Simulation summary

compound & symmetry & functional & result & observed \\
\hline
In$_{2}$RuHf$_{6}$ & P-62m & r2SCAN & mean Bader basin volume (Hf) 18.4 Å³; mean Bader basin volume (Ru) 25.4 Å³; mean Bader basin volume (In) 27.5 Å³ & - \\
W$_{2}$Mg$_{4}$O$_{9}$ & C2/c & r2SCAN+U & shear modulus 76.8 GPa; Young's modulus 198 GPa; Poisson ratio 0.29; density 6.30 g/cm³; hydrostatic bulk modulus 157 GPa; universal anisotropy index 0.12 & - \\
Sc2RhGe3 & Cm & r2SCAN & electrons per atom (filled shells, Sc 3d) 1.9; band centre from the Fermi level (filled shells, Sc 3d) -2.02 eV; electrons per atom (filled shells, Rh 4d) 8.4; band centre from the Fermi level (filled shells, Rh 4d) -3.06 eV; electrons per atom (filled shells, Ge 4s) 1.4; band centre from the Fermi level (filled shells, Ge 4s) -9.07 eV & - \\
AgTi2S4 & Fd-3m & r2SCAN & net magnetic moment 0.13 μB/atom & - \\
TaCoBa$_{2}$O$_{6}$ & I4/mmm & HSE06 & theoretical least direct gap 2.63 eV; theoretical band gap with spin-orbit coupling 2.55 eV & - \\
Bi25FeO39 & P1 & r2SCAN+U & energy above hull 5 meV/atom; density 9.12 g/cm³; formation energy with spin-orbit coupling -1.218 eV/atom & Bi25FeO39 (I23): formation enthalpy = -7701 kJ/mol (298.15 K, solution calorimetry) \\
ZnRhCa$_{2}$ & P2$_{1}$/m & r2SCAN & wavelength (dip in reflectance) 390 nm; reflectance (dip in reflectance) 50 % & - \\
orthorhombic MnYO$_{3}$ & - & r2SCAN+U & shear modulus 78.3 GPa; Young's modulus 204 GPa; Poisson ratio 0.30; density 5.60 g/cm³; hydrostatic bulk modulus 170 GPa; universal anisotropy index 0.24 & MnYO3 (hexagonal, P63cm): density = 5.14 g/cm³ (single crystal) \\
Ag$_{2}$CuPd$_{2}$ & C2/c & r2SCAN & unscreened plasma energy of free electrons 5.57 eV; least unscreened plasma energy over polarisations 5.39 eV; plasmonic quality −ε1/ε2 at 633 nm 0.34; sunlight absorbed by an opaque piece 36 %; daylight through a 10 nm film 27 %; width of hyperbolic range 0.00 eV & - \\
La3Pd3Zn8 & Immm & r2SCAN & electrons per atom (filled shells, Zn 3d) 10; band centre from the Fermi level (filled shells, Zn 3d) -7.41 eV & - \\
C2H4Ba2F2O6S2 & P21/c & r2SCAN+rVV10 & mean Bader basin volume (Ba) 23.5 Å³; mean Bader basin volume (H) 5.8 Å³; mean Bader basin volume (C) 8.9 Å³; mean Bader basin volume (O) 16.2 Å³; mean Bader basin volume (S) 5.0 Å³; mean Bader basin volume (F) 14.5 Å³ & - \\
InPt$_{2}$Ca$_{2}$Ge$_{3}$ & Cm & r2SCAN & interband ε2 (3 eV) 12; interband ε2 (5 eV) 8.5 & - \\